Calculated properties

| Crystal | Symmetry | Case | Functional | Remark | Result | measured |
|---|---|---|---|---|---|---|
| Mn2Ir | P4/mmm, no. 123 | - | r²SCAN | the magnetic order is undecided | net magnetic moment μ 0.07 μ_B/atom | - |
| SrCu2Sn2Bi4 | P1, no. 1 | - | r²SCAN | - | net magnetic moment μ 0.00 μ_B/atom | - |
| α-Sr2VO4 | I4/mmm | - | r²SCAN+U | - | theoretical minimum direct energy gap 1.00 eV | Sr2VO4 (I4/mmm): band gap = 0.2 eV (film, optical conductivity) |
| Sr2Y2CP2 | Cmce, no. 64 | - | r²SCAN | - | atomic volume 25.1 Å^3/atom | - |
| CaPtW3O12 | R-3 | (01-12) surface | r²SCAN | - | E_surf 0.53 J m-2 | - |
| Rb2FeAl3 | P-1, no. 2 | - | r²SCAN | - | atomic volume 39.3 Å^3/atom | - |
| WMoO5 | P21, no. 4 | - | r²SCAN+rVV10 | - | net magnetic moment μ 0.00 μ_B/atom | - |
| GdIrO3 | Imma, no. 74 | - | r²SCAN | - | formation enthalpy -2.15 eV/atom | - |
| LiTiPtAl | F-43m, no. 216 | (110) surface | r²SCAN | - | work function φ 3.52 eV | - |
| Zn2Nb2Te5 | P1 | - | r²SCAN+rVV10 | - | formation enthalpy -0.48 eV/atom | - |
| WNiSi | Pnma, no. 62 | - | r²SCAN | - | shear modulus 110 GPa; E-modulus 291 GPa | - |
| V3Se5 | P21/m, no. 11 | - | r²SCAN+rVV10 | - | maximum magnetic moment on an individual atom 1.94 μB; μ_0M 0.36 T | - |
| Mn7Ir2Ga | I41/amd, no. 141 | - | r²SCAN | - | density 9.87 g/cm³; decomposition energy ΔE_d (compound minus competing phases) 41 meV per atom; cohesive energy per atom 4.27 eV/atom; total DOS at the Fermi energy 0.52 per eV per atom | - |
| Nb2MnBe2Al | Cmcm, no. 63 | - | PBEsol | - | shear modulus 98 GPa; E-modulus 245 GPa | - |
| KNa2Sc2TiSe6 | P31m, no. 157 | - | r²SCAN | - | atomic volume 23.4 Å^3/atom | - |
| alpha-PbCl2-type MnF2 | - | - | r²SCAN+U | - | density 4.78 g/cm³; decomposition energy ΔE_d (compound minus competing phases) 57 meV per atom | MnF2 (tetragonal, P42/mnm): density = 3980 kg/m³ (298 K) |